First-principles data

According to HSE06 hybrid DFT, Zr2HfGeO8 [P-1, No. 2] (2/2 superlattice) has a calculated bandgap energy of 5.78 eV.
As measured, CaSi2 (P-3m1) has a volume of 22.25 Å³/atom (diffraction). According to HSE06 hybrid DFT, alpha-ThSi2-type CaSi2 has an atomic volume of 20.5 Å3/atom.
At the rVV10 level, HfVTe4 [P-3m1, No. 164] (2/2 superlattice) shows an elastic modulus C13 of 17.78 GPa, an elastic modulus C33 of 49.12 GPa, an elastic modulus C44 of 15.51 GPa, a max. atomic spin moment m_s of 1.520 Bohr magnetons and a Poisson's ratio (Voigt–Reuss–Hill average) of 0.303.
At the DFT (PBEsol) level, Ag2AlGaS4 [I-4, No. 82] (1/1 superlattice) shows an atomic volume of 21.0 Å3/atom.
At the DFT (PBEsol) level, TiCo2CuAl2 [Amm2] shows an atomic volume of 12.2 Å3/atom.
According to r2SCAN meta-GGA, CaSn2S3 [P-3m1] has an E_f of -1.07 eV atom⁻¹.
According to HSE06 hybrid DFT, BaSr3In4As2P2 [I4mm, No. 107] (1/1 superlattice) has a DOS near E_F (about ±0.4 eV) of 0.197 states/eV per atom.
According to PET-OMat-S (machine-learned potential), Hf3Sn [Pm-3n, No. 223] has an E_f of -0.21 eV atom⁻¹.
According to r2SCAN meta-GGA, La4GePTe2 [Cmmm, No. 65] has an E_f of -1.61 eV atom⁻¹.
At the r2SCAN meta-GGA level, MgHfNbC [P2/m, No. 10] (1/1 superlattice) shows a Hf–neighbour distance averaged over the 3 closest atoms of 2.244 Å and a Nb–neighbour distance averaged over the 3 closest atoms of 2.194 Å.
At the r2SCAN meta-GGA level, Hf2Nb2C2SeS [P-6m2] (1 + 1 superlattice) shows an E_f of -1.18 eV atom⁻¹.
According to BLYP, Rh2Ag [P-3m1, No. 164] has a calculated bandgap energy of 0.00 eV.
At the PBEsol+D3(BJ) level, SnSe2 [I-42d, No. 122] shows a hole effective mass m_h* harmonically averaged over directions of 0.482 m0.
According to HSE06 hybrid DFT, BaAg2ZnGe [Imm2, No. 44] has an atomic volume of 23.7 Å3/atom.
At the PET-OMat-S (machine-learned potential) level, HfZrCN [P-6m2, No. 187] (2/2 superlattice) shows a bulk modulus B of 223 GPa.
At the ωB97X level, AgGa3AsPSe2 [Pmm2, No. 25] (3/3 superlattice) shows a calculated bandgap energy of 5.73 eV.
According to DFT (PBEsol), ordered TiTa0.5Nb0.5 [P21/m, No. 11] (2/2 superlattice) has an E_f of 0.05 eV atom⁻¹.
According to PET-OMAD-S (machine-learned potential), KNaCu2TeSe [P-3m1, No. 164] (2/2 superlattice) has an elastic modulus C44 of 14.02 GPa, a Poisson's ratio (Voigt–Reuss–Hill average) of 0.253, an isotropic aggregate V_P of 3.732 km/s, an aggregate shear-wave velocity V_S of 2.146 km/s and a Debye temperature Θ_D from the average sound velocity of 247.3 K.
According to PBEsol+SOC, U2AsPS2 [P4/nmm] (1 + 1 superlattice) (remark: doubtful) has a DOS near E_F (about ±0.4 eV) of 1.385 states/eV per atom, a max. atomic spin moment m_s of 1.419 Bohr magnetons and a largest magnitude of the atomic orbital moment μ_L of 1.762 Bohr magnetons.
At the HSE06 hybrid DFT level, In3P2As [I-4m2, No. 119] shows a calculated bandgap energy of 1.04 eV.
According to DFT-LDA, Ti3V3MoFe [R3, No. 146] (1/1 superlattice) has a DOS near E_F (about ±0.4 eV) of 1.242 states/eV per atom.
At the r2SCAN meta-GGA level, CsAuCl4 [C2/c, No. 15] (remark: doubtful) shows an electron band mass of 7.03 m0.
According to r²SCAN+rVV10, WCr5 [Cmmm] (remark: doubtful: it includes the strain energy of another functional's geometry) has an E_f of 0.27 eV atom⁻¹.
According to DFT (PBEsol), PdPtAuZn [P4/mmm, No. 123] (1/1 superlattice) has an elastic modulus C33 of 226.7 GPa, an elastic modulus C44 of 80.86 GPa, a Poisson's ratio (Voigt–Reuss–Hill average) of 0.381, an isotropic aggregate V_P of 4.082 km/s, an aggregate shear-wave velocity V_S of 1.788 km/s and a Debye temperature Θ_D from the average sound velocity of 244.0 K.
According to DFT (PBEsol), ordered Zr0.5Ti0.5Te [P-6m2, No. 187] (2/2 superlattice) has an E_f of -0.85 eV atom⁻¹.
At the r2SCAN meta-GGA level, CdHgC2N4 [P-3m1] (3 + 3 superlattice) shows an E_f of 0.21 eV atom⁻¹.
According to WC, CoNiGa2 [P4/mmm] (2 + 2 superlattice) has a DOS near E_F (about ±0.4 eV) of 0.538 states/eV per atom.
According to SG4, LaAgO2 [P2/c] has an atomic volume of 17.8 Å3/atom.
At the r2SCAN meta-GGA level, Pt5Ru [Cmmm, No. 65] shows an atomic volume of 15.0 Å3/atom.
According to PET-OMAD-S (machine-learned potential), SrAuSnPb [Amm2, No. 38] (1/1 superlattice) has an atomic volume of 28.4 Å3/atom.
According to PET-OMat-S (machine-learned potential), Nb4P2BN [P-6m2] (2 + 2 superlattice) has an E_f of -0.84 eV atom⁻¹.
In the lab, Ti3Ag (P4/mmm) shows a volume of 17.31 Å³/atom (diffraction). According to DFT (PBEsol), Ti3Ag [Pm-3n, No. 223] has an atomic volume of 16.2 Å3/atom.